First-principles data

| Crystal | Symmetry | Case | experimental value | Method | Remark | ΔH_f [eV per atom] |
|---|---|---|---|---|---|---|
| AgIn | #74 | - | - | PBEsol | - | 0.0 |
| In4GaSb5 | R3m | - | - | PBE | - | -0.1 |
| Ga5Al3Se6S2 | #156 | - | - | SevenNet-0+D3(BJ) (machine-learned potential) | - | -0.7 |
| PtNi2 | Immm | - | - | LDA | - | -0.1 |
| RbKTe3 | #36 | - | - | r2SCAN | - | -0.9 |
| Sr2BiTaO6 | P21/c | - | - | vdW-DF-C09 | - | -2.7 |
| hexagonal Laves phase TiFe2 | - | - | formation enthalpy -87.4 kJ/mol, or -0.302 eV/atom (hexagonal, 298 K) | SCAN | doubtful: it includes the strain energy of another functional's geometry | -0.3 |
| YTaO4 | #115 | - | YTaO4 (M' monoclinic, P2/c): formation enthalpy -2067 kJ/mol (powder, 298 K, oxide melt solution calorimetry with literature oxide enthalpies) | PBE | - | -3.0 |
| RuCu3 | #47 | - | - | PET-OMat-S (machine-learned potential) | - | 0.2 |
| Ag6GeWS8 | #6 | - | - | PBE | doubtful: it includes the strain energy of another functional's geometry | -0.2 |
| FeBi6Ti4O18 | #42 | - | - | PBE+U | - | -2.4 |
| glaserite K3NaS2O8 | - | - | - | SevenNet-0+D3(BJ) (machine-learned potential) | - | -2.0 |
| Ni2GeSi | Pmc21 | - | - | PBE | doubtful: it includes the strain energy of another functional's geometry | -0.4 |
| HfMo2N3 | #12 | C2/m order with 33% unlike pairs | - | PBE | doubtful: it includes the strain energy of another functional's geometry | -0.8 |
| ZrN | #194 | - | ZrN (Fm-3m): formation enthalpy -87 kcal/mol (298 K) | LDA | - | -1.9 |
| Bi5AsSe4Te5 | #156 | - | - | PBE+D3(BJ) | - | -0.2 |